{"compound": "AuAl", "space_group": "R-3m", "method": "revPBE+D3(BJ)", "volume per atom [Å³/atom]": 16}
{"compound": "Sr2HfRuO6", "space_group": "I4/m", "system": "+2.25% shear strain between [110] and [001]", "method": "MACE-MPA-0 (machine-learned potential)", "remark": "doubtful: the cells may differ in a second way, such as a distortion that only some of them made, so their differences needn't come from the stated change", "strain energy per atom [meV per atom]": 0.489, "τ [GPa]": 1.064}
{"compound": "ZnTe", "space_group": "P6422", "method": "PW91", "remark": "doubtful: it includes the strain energy of another functional's geometry", "energy relative to zinc blende [meV per atom]": 142.3}
{"compound": "InGaPSb", "space_group": "P3m1", "system": "-1.2% biaxial strain in the (0001) plane", "method": "DFT (PBE)", "strain energy per atom [meV per atom]": 3.209, "mean in-plane stress (negative in compression) [GPa]": -1.507}
{"compound": "L12 Ni3Mn", "method": "DFT-LDA", "net magnetization [μ_B/atom]": 1.0, "measured": "saturation moment per atom = 1.1 μB (Cu3Au(L1_2) type, ordered, extrapolated to 0 K, highest reported value)"}
{"compound": "Ag2Ga2SSe3", "space_group": "P3m1", "system": "on the lattice of In2Ga2SSe3", "method": "optB88-vdW", "density of states N(E) averaged over approximately E_F ± 0.2 eV [states/eV per atom]": 0.739}
{"compound": "Pb2HfZrO6", "space_group": "P4/mmm", "system": "at 2 GPa", "method": "MACE-MPA-0+D3(BJ) (machine-learned potential)", "volume per atom [Å³/atom]": 14}
{"compound": "BaSrTi2O6", "space_group": "R3m", "system": "-1.6% biaxial strain in the (0001) plane", "method": "MACE-MPA-0 (machine-learned potential)", "strain energy per atom [meV per atom]": 6.894, "mean in-plane stress (negative in compression) [GPa]": -5.520}
{"compound": "cubic K2SnCl6", "space_group": "Fm-3m", "system": "+2.25% biaxial strain in the (001) plane, other dimensions held", "method": "PET-MAD-S 1.6 (machine-learned potential)", "strain energy per atom [meV per atom]": 2.801, "mean in-plane stress (negative in compression) [GPa]": 0.672}
{"compound": "GaAlO3", "space_group": "Cm", "system": "+1.5% uniaxial strain along [001]", "method": "HSE06@PBE", "calculated direct band gap [eV]": 5.117, "measured": "GaAlO3 (alloy, R-3c): band gap = 6.45 eV (film, XPS energy-loss onset)"}
{"compound": "rhombohedral Sb2Se3", "method": "optB88-vdW", "G_H [GPa]": 23.00, "Young's modulus (Voigt–Reuss–Hill average) [GPa]": 57.85, "elastic constant C11 [GPa]": 87.85, "elastic constant C12 [GPa]": 24.64, "elastic constant C13 [GPa]": 25.93, "elastic constant C33 [GPa]": 45.81}
{"compound": "ordered PdSe0.5Te0.5", "space_group": "P-6m2", "system": "+1% biaxial strain in the (0001) plane", "method": "DFT (PBE)", "a-axis lattice constant [Å]": 4.102, "c-axis lattice parameter [Å]": 5.666, "ρ [g/cm^3]": 8.434, "average nearest-neighbour interatomic distance [Å]": 2.755, "smallest first-neighbour distance of palladium [Å]": 2.750, "d_max from Pd to its first coordination shell [Å]": 2.871}
{"compound": "Hf2TiS3Se3", "space_group": "P3m1", "system": "-1.2% biaxial strain in the (0001) plane", "method": "PBE+D3(BJ)", "strain energy per atom [meV per atom]": 3.093, "mean in-plane stress (negative in compression) [GPa]": -1.722}
{"compound": "Fe2MnNiB2", "space_group": "Fmm2", "method": "PET-OMat-S (machine-learned potential)", "G_H [GPa]": 121.2, "Young's modulus (Voigt–Reuss–Hill average) [GPa]": 308.0}
{"compound": "Au3CuSn4", "space_group": "P2/m", "system": "+3% uniaxial strain along [001]", "method": "r2SCAN meta-GGA", "volume per atom [Å³/atom]": 22}
{"compound": "Ru7Rh3", "space_group": "P3m1", "system": "+1% biaxial strain in the (10-10) plane", "method": "DFT (PBEsol)", "volume per atom [Å³/atom]": 14}